Simulation summary

crystal & symmetry & system & theory & result & expt. \\
\hline
SnS2 & I-42d & (110) surface, 8.7 Å film & HSE06@PBE & calculated smallest direct gap 2.622 eV & bulk SnS2 (P-3m1): smallest direct gap = 2.88 eV (optical measurement) \\
GaAl2SbAs2 & I-4m2 & (100) surface, 4.2 Å film & HSE06@PBE & electron affinity 3.56 eV & - \\